Simulation summary

- Ba3Zr2HfO9 (space group #164), In_Ba (site 2 of 2), substituted fraction x = 1/6: MS2 computed E_gap (HOMO-LUMO) 0.000 eV
- In8Te2Se5S (space group #6): MACE-MPA-0+D3(BJ) (machine-learned potential) lowest q = 0 optical phonon frequency ν_opt (minus sign if imaginary) 33.47 cm⁻¹
- Ga3P2As (space group Imm2): PBEsol computed energy band gap 1.30 eV
- CaLi2 (space group #139), (100) slab, 13.3 Å thick layer: PBEsol computed energy band gap 0.00 eV
- W3Mo2 (space group #139): PBEsol lattice constant a 3.144 Å, c 15.72 Å, calculated density 15.88 g/cm3, average nearest-neighbor distance 2.721 Å, shortest interatomic distance 2.716 Å
- 2H-TaS2 (space group P63/mmc), sheet, 2 layers: WC WF 6.03 eV; vs observed: TaS2 (P63/mmc): work function = 5.6 eV
- GeSi3O8 (space group #65), neutral Li_i, supercell of 24 atoms: AM05 computed max. energy gap near E_F 3.343 eV, computed E_gap (HOMO-LUMO) 0.000 eV
- Ta2O5 (space group #59), (100) slab, 3.8 Å thick layer: PBE E_vac − E_VBM 6.67 eV
- C49 TiSi2 (space group #63), (001) slab, 8.9 Å thick layer: PBEsol WF 4.53 eV; vs observed: TiSi2 (Fddd): work function = 4.53 eV (photoemission in ultrahigh vacuum)
- FeCoNi (space group P3m1), (11-20) surface, 5.0 Å film: PW91 magnetization M 1.79 μB/atom
- VNbO4 (space group #4), neutral Va_O (site 3 of 4), supercell of 36 atoms: HSE06 net spin magnetisation per cell 14 μB, maximum site-projected spin moment 1.537 μB
- Hf2Ti2CN3 (space group R3m), neutral C vacancy, 32-atom cell: PBEsol mean outward NN displacement Δr around the defect 0.077 Å, maximum host-atom displacement Δr_max 0.108 Å
- Hf2GeSi3N8 (space group #8): PBE calculated density 6.813 g/cm3, average nearest-neighbor distance 1.870 Å, lattice constant a 10.16 Å, lattice parameter b 5.853 Å, c 6.192 Å, β (conventional cell) 124.1 deg
- Be4TiV (space group F-43m), neutral Be vacancy, 24-atom cell, from the pure elements: PBEsol formation energy 2.36 eV
- MnFeTe2 (space group #164), (10-10) slab, 10.8 Å thick layer: LDA computed energy band gap 0.00 eV
- NbW3S4Se4 (space group R3m), sheet, 1 layer: PBE+D3(BJ) computed energy band gap 0.00 eV
- MnP-type PdGe (space group #62), neutral N_i, Ge-rich case, periodic cell with 32 atoms: PET-OMAD-S (machine-learned potential) formation energy 2.31 eV
- MgLa2TiO6 (space group P21/c), (010) surface, 11.3 Å film: LDA E_vac − E_VBM 6.03 eV
- NbZrN2 (space group P-6m2), S substituting for N, 1 in 18: PBEsol mean density of states in a window of roughly ±0.4 eV centred on E_F 0.381 states/eV per atom
- SiSn (space group #8), (010) slab, 8.4 Å film with H-terminated surfaces: AM05 E_vac − E_VBM 4.41 eV
- In3GaN4 (space group #8), (010) slab, 8.6 Å thick layer: PBEsol E_vac − E_VBM 5.46 eV
- FeCoNi2 (space group #47), (110) slab, 6.0 Å thick layer: PBEsol WF 5.14 eV
- HfSiO4 (space group F-43m), B substituting for Si, 1 in 4: BLYP net spin magnetisation per cell 1 μB, maximum site-projected spin moment 0.173 μB
- HfRhGe (space group #189): r²SCAN mean density of states in a window of roughly ±0.4 eV centred on E_F 0.531 states/eV per atom